DFT results

Q: What does PBE+SOC give for SrTiO3 [No. 99] (at 5 GPa)?
A: The volume is 11.9 Å³/atom.
In the lab, SrTiO3 (Pm-3m) at ambient pressure shows a volume of 11.91 Å³/atom (diffraction).

Task: estimate the LDA result for Ni2Cu3Al3 [No. 12].
Answer: density of states within about 0.2 eV of the Fermi level 0.324 states/eV per atom

Task: estimate the MS2 result for tetragonal scheelite NaO4I.
Answer: computed band gap 2.66 eV

Q: What does vdW-DF-C09 give for TiTaAl4 [No. 38]?
A: The density of states within about 0.2 eV of the Fermi level is 0.412 states/eV per atom.

Task: estimate the LDA result for PbSi3 [No. 160].
Answer: volume 23.3 Å³/atom

Q: What does rev-vdW-DF2 give for CaCuP [P63/mmc] (+1.5% uniaxial strain along [0001])?
A: The density of states within about 0.2 eV of the Fermi level is 0.175 states/eV per atom.

Task: estimate the PBEsol result for Ca2OsH6 [No. 225].
Answer: Poisson's ratio (Hill average) 0.218, longitudinal speed of sound in a polycrystal 4.925 km/s, transverse speed of sound in a polycrystal 2.958 km/s and elastic Debye temperature 450.0 K

Q: What does PBE give for a sheet of MoW3S2Se6 (+1% biaxial strain in its plane) (remark: doubtful)?
A: The ionization energy is 5.44 eV.

Task: estimate the PBE result for YPbPSe [No. 123].
Answer: density of states within about 0.2 eV of the Fermi level 0.040 states/eV per atom, shear modulus (Hill average) 38.81 GPa, Young's modulus (Hill average) 97.25 GPa, elastic constant C11 123.7 GPa, elastic constant C12 61.42 GPa and elastic constant C13 18.22 GPa

Q: What does PBE give for PdTeSe [No. 12] (+0.75% uniaxial strain along [010])?
A: The volume is 22.8 Å³/atom.

Task: estimate the r2SCAN result for SnGeSeTe [R3m].
Answer: mean electron mass 0.22 m_e

Task: estimate the PBEsol result for Co4HfZrGe4 [No. 65].
Answer: lattice constant a 5.329 Å, lattice constant b 9.923 Å, lattice constant c 5.328 Å, density 9.382 g/cm³ and mean distance to the nearest neighbour 2.405 Å